YAlN2 (P3m1) by PBEsol -> lowest optical phonon at the zone centre (negative if imaginary) 169.9 cm⁻¹, mean electronic relative permittivity 6.224, long-wavelength refractive index (mean over directions) 2.495, birefringence (extraordinary less ordinary index) -0.138
rock-salt lithium fluoride, (111)-plane biaxial strain: -0.5% by SCAN (remark: doubtful) -> hole mass (harmonic mean over directions) 2.336 m_e
CuRh (P4/mmm) by r2SCAN -> density of states within about 0.4 eV of the Fermi level 1.390 states/eV per atom
YTiSn (P4/nmm), in the unit cell of YTiGe by WC -> calculated band gap 0.00 eV
BaMg2Sb2 (P-3m1), (0001)-plane biaxial strain: -0.8% by PBEsol (remark: without LO-TO splitting) -> highest zone-center phonon 238 cm-1
AgLa (Pm-3m) by MACE-MPA-0 (machine-learned potential) -> volume 28.1 Å³/atom [expt.: volume = 26.58 Å³/atom (diffraction)]
aluminum hydride (AlH3) (R-3c) by PBEsol -> lattice constant a 4.344 Å, lattice constant c 11.77 Å, density 1.554 g/cm³, mean distance to the nearest neighbour 1.725 Å, shortest distance from H to its first shell of neighbours 1.725 Å, longest distance from H to its first shell of neighbours 1.725 Å [expt.: a = 4.449, c = 11.804 Å (α), density = 1.48 g/cm³]
Li4HI3 (Pm-3m) by LDA -> bulk modulus 26 GPa
NiAs-type scandium monotelluride by r2SCAN -> volume 25.7 Å³/atom
wurtzite ZnTe (P63mc), -1.2% biaxial strain in the (0001) plane by HSE06@PBE -> calculated smallest direct gap 2.262 eV [expt.: ZnTe (P63mc): band gap = 2.3 eV (nanostructure, micro-photoluminescence of single nanowires at room temperature)]
CaCdC2O6 (R-3) by PBE0@PBE -> calculated band gap 6.32 eV
BeTe (F-43m), +1.2% biaxial strain in the (110) plane by GW (G0W0 from PBE) -> calculated smallest direct gap 4.459 eV [expt.: unstrained BeTe (F-43m): smallest direct gap = 4.2 eV]
beta-lithium aluminide, (001)-plane biaxial strain: -1% by PBEsol -> density of states within about 0.2 eV of the Fermi level 0.178 states/eV per atom, mean Fermi velocity 5.585 10⁵ m/s, Drude plasma energy (mean over directions) 3.035 eV, Drude plasma energy (in the basal plane) 2.920 eV, Drude plasma energy (along c) 3.252 eV, resistivity times mean free path, ρλ (mean over directions) 32.16 10⁻¹⁶ Ω m²
NiSi2 (Fm-3m), at 4 GPa by PBEsol -> lattice constant a 5.346 Å, density 4.993 g/cm³, mean distance to the nearest neighbour 2.315 Å, shortest distance from Ni to its first shell of neighbours 2.315 Å, longest distance from Ni to its first shell of neighbours 2.315 Å, change in volume -2.354 % [expt.: NiSi2 (C1 (CaF2 type), Fm-3m) at ambient pressure: density = 4.84 g/cm³; NiSi2 (fluorite, Fm-3m) at ambient pressure: a = 5.395 Å]
Ru2AlSi (P4/mmm), superlattice, 1/1 stacking by r2SCAN -> resistivity times mean free path, ρλ (in the basal plane) 9.095 10⁻¹⁶ Ω m², resistivity times mean free path, ρλ (along c) 10.30 10⁻¹⁶ Ω m², Poisson's ratio (Hill average) 0.273, longitudinal speed of sound in a polycrystal 7.176 km/s, transverse speed of sound in a polycrystal 4.013 km/s, elastic Debye temperature 569.8 K
potassium telluride (K2Te) (Fm-3m) by PBEsol -> bulk modulus 14 GPa
dolomite-type CdMgC2O6 (R-3) by PBEsol (remark: without LO-TO splitting) -> highest zone-center phonon 1422 cm-1
AgAl3 (P4/mmm) by PBEsol (remark: without LO-TO splitting) -> highest zone-center phonon 292 cm-1
Zr2HfCN2 (I4/mmm) by PET-OMAD-S (machine-learned potential) (remark: without LO-TO splitting) -> highest zone-center phonon 584 cm-1
AlWC2 (P-6m2) by r2SCAN -> volume 11.5 Å³/atom
ordered Mg0.5Zn0.5O (P-6m2), +2% axial strain in the [1-100] direction by PBE -> lowest optical phonon at the zone centre (negative if imaginary) 191.1 cm⁻¹
GeC (R-3m) by PBEsol on HSE06 bands+SOC -> electron mobility at 300 K (mean over directions) 460.6 cm²/(V s), electron mobility at 300 K (in the basal plane) 390.2 cm²/(V s), electron mobility at 300 K (in the strained plane, on average) 390.2 cm²/(V s)
HfOS (P213) by PET-OMAD-S (machine-learned potential) (remark: without LO-TO splitting) -> highest zone-center phonon 595 cm-1
TaNbMoP3 (P3m1) by PBEsol -> calculated band gap 0.00 eV
LaYCu2O4 (P2/m) by LDA (remark: doubtful) -> hole mass (harmonic mean over directions) 1.747 m_e
C (Fd-3m), at 3 GPa by HSE06@PBE -> calculated band gap 5.29 eV [expt.: C (diamond, Fd-3m) at ambient pressure: band gap = 5.4 eV (298 K)]
Cu2CdGeTe4 (I-42m) by PBEsol -> calculated band gap 0.00 eV
Zr2TiC3 (P-3m1) by PBEsol -> resistivity from phonons at 300 K (in the basal plane) 17.42 μΩ cm, resistivity from phonons at 300 K (along c) 15.32 μΩ cm, electron-phonon coupling constant λ 0.191, electrons' mean free path at 300 K 19.40 nm
gamma titanium aluminide, -1.6% axial strain in the [110] direction by EAM (force field) -> energy relative to the unstrained cell 1.597 meV/atom, uniaxial stress, positive in tension -1.886 GPa
Sr2ZnN2 (I4/mmm), +2.25% biaxial strain in the (001) plane, other dimensions held by TASK -> electron effective mass 0.63 m_e
LaMo2B2 (I4/mmm) by PBEsol -> lowest optical phonon at the zone centre (negative if imaginary) 127.1 cm⁻¹
K2PdC2 (P-3m1), +1.5% axial strain in the [0001] direction by PET-OMAD-S (machine-learned potential) -> energy relative to the unstrained cell 4.076 meV/atom, uniaxial stress, positive in tension 3.625 GPa